Computed values

PBE+D3(BJ) gives BiPSeTe<sub>2</sub> (space group R3m, #160) a density of 7.051 g/cm³, a mean distance to the nearest neighbour of 2.865 Å, a lattice constant a of 4.048 Å, a lattice constant c of 28.59 Å and a mean distance from the P site to its 6 nearest neighbours of 2.765 Å. HSEsol gives w-boron nitride a theoretical band gap of 6.4 eV. As measured, BN (hexagonal, P63/mmc) has a band gap of 6.0 eV. PBE+D3(BJ) predicts that ordered W<sub>0.75</sub>Mo<sub>0.25</sub>Se<sub>1.5</sub>Te<sub>0.5</sub> (space group P3m1, #156) (under biaxial strain of -1.5% in the (0001) plane) has a hole mass (harmonic mean over directions) of 1.174 m_e, an energy relative to the unstrained cell of 6.598 meV/atom and a mean in-plane stress, positive in tension of -3.379 GPa. DFT-PBEsol gives Hf2CB (space group R-3m) (on the lattice of Hf2CN) a density of states within about 0.2 eV of the Fermi level of 0.377 states/eV per atom and a mean Fermi velocity of 6.308 10⁵ m/s. DFT-PBEsol gives B2 AuZn (space group Pm-3m, #221) a volume of 15 Å³/atom. Experiment gives it a volume of 15.48 Å³/atom (diffraction). vdW-DF2 gives ordered In<sub>0.2</sub>Al<sub>0.8</sub>Sb (space group R3m, #160) (at a pressure of 2 GPa) (remark: doubtful: the result may owe much to the strain of another method's geometry) a theoretical band gap of 1.0 eV. PET-OMAD-S (machine-learned potential) predicts that CCd<sub>4</sub>Cl<sub>4</sub> (space group I4/mmm, #139) has a volume of 19 Å³/atom. PET-MAD-S 1.6 (machine-learned potential) gives ordered Ta<sub>0.2</sub>Nb<sub>0.8</sub>N (space group Cm, #8) ((001) in-plane biaxial strain of +3%, no out-of-plane cell relaxation) an energy relative to the unstrained cell of 40.47 meV/atom and a mean in-plane stress, positive in tension of 19.23 GPa. DFT-PBE predicts that Ga<sub>2</sub>NP (space group P3m1, #156) (P3m1 chemical order, 25% hetero-pairs) has a lattice constant a of 3.561 Å, a lattice constant c of 11.73 Å, a density of 4.756 g/cm³ and a mean distance to the nearest neighbour of 2.104 Å. DFT-PBEsol predicts that HfO<sub>6</sub>SnZn<sub>2</sub> (space group R3, #146) (under biaxial strain of +1.6% in the (11-20) plane) has a theoretical smallest direct gap of 2.478 eV. DFT-PBE predicts that fluorite-type PtAl2 (space group Fm-3m) has a volume of 18 Å³/atom. Experimentally, it has a volume of 17.20 Å³/atom (diffraction). DFT (LDA) gives HfNiSi (space group F-43m, #216) ((001) in-plane biaxial strain of +3%, no out-of-plane cell relaxation) (remark: doubtful) a mean electron effective mass of 0.73 m_e.